Within r²SCAN, the magnesium cadmium zinc antimonide MgCd2ZnSb4 (P21, No. 4) (temperature: 600, carriers: electrons, doping: 19) is found to have a longitudinal modulus, as AMSET was given it of 77 GPa.
Within r2SCAN with independent particles and HSE06's gap, molybdenum ditelluride (R3m, No. 160) (gap: HSE06, wavelength: 2000, thickness: 500) is found to have a spread of the onset of absorption between polarisations of 0.03 eV, an absorption coefficient at 2000 nm of 0.00 per μm, a limiting solar efficiency of a film 500 nm thick of 13.3 % and an electronic permittivity by independent particles of 16.52. In the lab, MoTe2 (2H, P63/mmc) shows an electronic permittivity of 8.4 (along c, 77 K, derived from reflectance at 1.6 um, liquid-nitrogen temperature).
A (010)-oriented surface of Al2 Ga4 P4 S3 (Cmc21, No. 36) was studied in r²SCAN, where its ionization energy equals 6.22 eV.
NaSbSe2 (C2/c) (carriers: both) was studied in HSE06 with spin-orbit coupling where it matters, averaged at 300 K, over all directions, where its mean hole mass in HSE06 equals 0.28 mₑ.
intermetallic Hf2ReCu (Fm-3m, No. 225) was studied in r²SCAN, where its formation energy equals -0.30 eV per atom.
Within r²SCAN, intermetallic HfZr2Pd (Cmcm, No. 63) is found to have a density of 9.28 g/cm³, an energy above competing phases of 40 meV/atom, a cohesive energy of 5.80 eV/atom and a states at Fermi level of 0.89 per eV per atom.
Cs1 Ge1 Sb3 Sn2 (Pnma, No. 62) was studied in HSE, where its calculated least direct gap equals 1.08 eV, its density equals 5.22 g/cm³ and its energy above competing phases equals 31 meV/atom.
Within HSE, the sodium thorium bromide Na2ThBr6 (Pnnm, No. 58) is found to have a calculated least direct gap of 5.45 eV.
A (010)-oriented surface of Fe1 Sb1 Te1 (P21/c, No. 14) was studied in r²SCAN, where its surface energy equals 0.65 J/m².
Within Boltzmann equation in r2SCAN+U, Ag1 Ga1 O12 Pb2 W2 Zn2 (I41/acd, No. 142) (temperature: 300) is found to have a mean lattice thermal conductivity at 300 K by the Boltzmann equation in r2SCAN+U of 1.15 W/(m K), a lattice thermal conductivity in its worst direction at 300 K by the Boltzmann equation in r2SCAN+U of 1.12 W/(m K), a ratio of the best direction's lattice thermal conductivity to the worst's at 300 K by the Boltzmann equation in r2SCAN+U of 1.04, a mean width of the phonons, as a share of their frequency, in r2SCAN+U at 300 K of 5.5 % and a share of the lattice thermal conductivity that is tunnelling between modes in r2SCAN+U at 300 K of 60 %.
The (11-20) surface of GeSiB38As38 (P3) was studied in r²SCAN (remark: may be polar), where its surface energy equals 1.75 J/m².
Within r2SCAN+rVV10, the (012) surface of TlGaAlI3 (P21/m) is found to have a surface energy of 0.22 J/m².
Within r2SCAN+U, the rhodium vanadium oxide Rh11VO18 (P-3, No. 147) is found to have a density of 7.72 g/cm³ and an energy above competing phases of 19 meV/atom.
The (010) surface of ZrCu6Ga6 (Immm) was studied in r²SCAN, where its surface energy equals 1.43 J/m².
Within r2SCANh, Cu2ZnPtO4 (Cmmm) is found to have a largest atomic moment of 0.66 μB, a magnetisation of 0.00 T and a lead of parallel spins over the best other order of -8 meV per magnetic atom.
the scandium osmium carbide Sc15Os5C19 (P-1, No. 2) was studied in r2SCAN+rVV10, where its shear modulus equals 124 GPa and its Young's modulus equals 309 GPa.
Within HSE, BaB3N3F2 (P321) is found to have a calculated least direct gap of 5.96 eV and a calculated band gap with spin-orbit coupling of 5.88 eV.
Within r2SCAN+U, the sodium nickel oxide Na6NiO4 (Cc, No. 9) is found to have a bulk modulus of 61 GPa.
Within r²SCAN, Al3 Ca3 Ge3 K1 O14 (Cm, No. 8) is found to have a density of 3.51 g/cm³, an energy above competing phases of 52 meV/atom and a cohesive energy of 5.62 eV/atom.
Within r2SCAN's bands fitted to HSE06's (with spin-orbit coupling), the copper beryllium gallium selenide CuBeGaSe3 (Cm, No. 8) is found to have a band gap of the bands used, in HSE06 with spin-orbit coupling of 1.77 eV.
Within r2SCAN+rVV10, RbLi2I2Br (P-4m2) is found to have a volume of 32.5 Å³ per atom.
tungsten tetraboride (P63/mmc, No. 194) was studied in r²SCAN, where its shear modulus equals 229 GPa and its Young's modulus equals 550 GPa.
Hf2 O16 Ta2 Zn1 Zr3 (P1, No. 1) was studied in r²SCAN, where its formation energy equals -3.36 eV per atom.
B4 H7 N3 O5 (P21, No. 4) was studied in HSE06+D3, where its volume equals 8.6 Å³ per atom.
A (10-1)-oriented surface of alpha-La2W2O9 was studied in r²SCAN, where its surface energy equals 0.63 J/m².
lanthanum cobaltite (R-3c, No. 167) was studied in HSE, where its formation energy equals -2.44 eV per atom. In experiments on it, the formation enthalpy is -1232 kJ/mol (powder, 298.15 K, acid solution calorimetry).
KUS2 (R-3m) was studied in HSE, where its calculated band gap equals 0.49 eV.
Within r²SCAN, C8 Mg1 Mo2 Ta2 Ti3 (R-3m, No. 166) is found to have a magnetic moment of 0.00 μB per atom.
Within PBEsol, with HSE06's band energies, delafossite copper gallium oxide (R-3m, No. 166) (carriers: electrons) is found to have an electron mobility from full matrix elements, along the best axis of 300 cm²/(V s), an electron mobility in the basal plane, where the crystal is tetragonal, trigonal or hexagonal of 230 cm²/(V s), an electron mobility along c of 300 cm²/(V s), a weighted electron mobility, the mobility times the density-of-states mass to the power 3/2 of 82 cm²/(V s), a momentum relaxation time of electrons of 68 fs and a size of the Seebeck coefficient with 10¹⁸ electrons per cm³, by that model of 340 μV/K.
Within r²SCAN, Ca1 F2 La1 O4 P1 (Cc, No. 9) is found to have a volume of 12.8 Å³ per atom.
Within r²SCAN, the calcium lutetium nitride Ca2Lu3N4 (P-3m1, No. 164) is found to have a magnetic moment of 0.00 μB per atom.
Within r²SCAN, the sodium barium molybdenum oxide Na2BaMo2O8 (C2/c, No. 15) is found to have a shear modulus of 17 GPa and a Young's modulus of 45 GPa.